- ordered Mg0.25Zn0.75Cl2 (P1, #1), bromine substitutional on chlorine (site 4 of 8), 1 in 16: optB88-vdW calculated widest band gap in the vicinity of the Fermi level 3.981 eV, calculated energy gap between occupied and unoccupied states 3.981 eV
- ordered Sc0.8In0.2N (R-3m, #166), neutral nitrogen monovacancy (site 2 of 3), 30-atom cell: vdW-DF-C09 calculated widest band gap in the vicinity of the Fermi level 0.584 eV, calculated energy gap between occupied and unoccupied states 0.000 eV
- CdHgZnSe3 (Imm2), neutral Hg vacancy, 30-atom cell: hybrid DFT (HSE06) calculated widest band gap in the vicinity of the Fermi level 0.984 eV, calculated energy gap between occupied and unoccupied states 0.000 eV, largest on-site spin moment 0.144 μB
- InGaPAs (P3m1, #156), neutral gallium-on-indium antisite, 36-atom cell: PBE0@PBE calculated widest band gap in the vicinity of the Fermi level 1.562 eV, calculated energy gap between occupied and unoccupied states 1.562 eV
- ordered NaCl0.5Br0.5 (R-3m, #166): hybrid DFT (HSE06) calculated widest band gap in the vicinity of the Fermi level 5.810 eV, calculated energy gap between occupied and unoccupied states 5.810 eV
- Bi5SbTe9, neutral tellurium monovacancy (site 7 of 9) in a sheet, 30-atom cell: LAK calculated widest band gap in the vicinity of the Fermi level 0.868 eV, calculated energy gap between occupied and unoccupied states 0.868 eV
- fergusonite YNbO4 (C2/c): PBE0@PBE calculated widest band gap in the vicinity of the Fermi level 6.345 eV, calculated energy gap between occupied and unoccupied states 6.345 eV; vs observed: band gap 4.4 eV (transmittance)
- GaAl3N4 (P3m1), C substituting for N (site 1 of 4), 1 in 16: PBE0 calculated widest band gap in the vicinity of the Fermi level 3.451 eV, calculated energy gap between occupied and unoccupied states 0.000 eV, net magnetic moment of the simulation cell (spin only) 1 μB, largest on-site spin moment 0.351 μB; vs observed: Al0.75Ga0.25N (alloy, wurtzite, P63mc): band gap 5.25 eV (film, 300 K, deep-UV photoluminescence)
- NaH2As3O9 (P-1, #2): HSE06@PBE calculated widest band gap in the vicinity of the Fermi level 4.700 eV, calculated energy gap between occupied and unoccupied states 4.700 eV
- ordered Ge0.375Si0.625 (Pmm2, #25): HSE06@PBE calculated widest band gap in the vicinity of the Fermi level 0.929 eV, calculated energy gap between occupied and unoccupied states 0.929 eV
- molybdenum sulfoselenide (P-3m1, #164): DFT-LDA calculated widest band gap in the vicinity of the Fermi level 0.657 eV, calculated energy gap between occupied and unoccupied states 0.657 eV; vs observed: MoSeS (P3m1): optical gap 1.68 eV (film, 1 layer, photoluminescence)
- potassium platinum carbide K2PtC2 (P-3m1, #164), gold substitutional on platinum, 1 in 6: DFT (PBEsol) calculated widest band gap in the vicinity of the Fermi level 0.714 eV, calculated energy gap between occupied and unoccupied states 0.000 eV
- scandium gallium aluminum nitride Sc2GaAlN4 (I-4, #82), neutral gallium-on-aluminum antisite, 32-atom cell: DFT (r2SCAN) calculated widest band gap in the vicinity of the Fermi level 3.201 eV, calculated energy gap between occupied and unoccupied states 3.201 eV
- bismuth oxyselenide (I4/mmm, #139), neutral bismuth monovacancy, 25-atom cell: AM05 calculated widest band gap in the vicinity of the Fermi level 1.196 eV, calculated energy gap between occupied and unoccupied states 0.000 eV
- InAlP2 (P3m1), Mg substituting for Al (site 1 of 2), 1 in 8: PBEsol+D3(BJ) calculated widest band gap in the vicinity of the Fermi level 1.230 eV, calculated energy gap between occupied and unoccupied states 0.000 eV; vs observed: Al0.5In0.5P (alloy, F-43m): smallest direct gap 2.61 eV (film, 6e+17 carriers per cm³, p-type cladding layer in laser structure, photoreflectance)
- MgPbC2N4 (C2/m, #12): hybrid DFT (HSE06) calculated widest band gap in the vicinity of the Fermi level 1.713 eV, calculated energy gap between occupied and unoccupied states 1.713 eV
- CdZnAl4O8 (F-43m): DFT-LDA calculated widest band gap in the vicinity of the Fermi level 3.351 eV, calculated energy gap between occupied and unoccupied states 3.351 eV
- lithium metahafnate (C2/m, #12), niobium substitutional on hafnium, 25% Nb: LAK calculated widest band gap in the vicinity of the Fermi level 3.395 eV, calculated energy gap between occupied and unoccupied states 0.717 eV
- zinc orthogermanate (I-42d, #122), neutral germanium monovacancy, 28-atom cell: HSE06@PBE (remark: doubtful) calculated widest band gap in the vicinity of the Fermi level 1.915 eV; vs observed: undoped Zn2GeO4 (willemite, R-3): band gap 4.6 eV
- ordered ZnS0.5Se0.5 (R3m, #160), phosphorus substitutional on selenium, 1 in 7: PBEsol+D3 calculated widest band gap in the vicinity of the Fermi level 1.432 eV, calculated energy gap between occupied and unoccupied states 0.000 eV
- In2Al2P3Bi (Pm): DFT (r2SCAN) calculated widest band gap in the vicinity of the Fermi level 0.581 eV, calculated energy gap between occupied and unoccupied states 0.581 eV
- ZrV2O6H2, neutral vanadium monovacancy in a sheet, 33-atom cell: DFT (PBE) calculated widest band gap in the vicinity of the Fermi level 0.765 eV, calculated energy gap between occupied and unoccupied states 0.472 eV
- ordered Si0.5Ge0.5 (P1, #1): DFT (r2SCAN) calculated widest band gap in the vicinity of the Fermi level 0.455 eV, calculated energy gap between occupied and unoccupied states 0.455 eV; vs observed: Si0.5Ge0.5 (alloy, amorphous): optical gap 1.43 eV (film, hydrogenated a-Si,Ge:H, about 50 at.% Ge, magnetron sputtered, Tauc plot)
- La2O3 (P6/mmm), N substituting for O, 1 in 18: PBE0 (remark: doubtful) calculated widest band gap in the vicinity of the Fermi level 3.138 eV; vs observed: undoped La2O3 (P-3m1): band gap 6.0 eV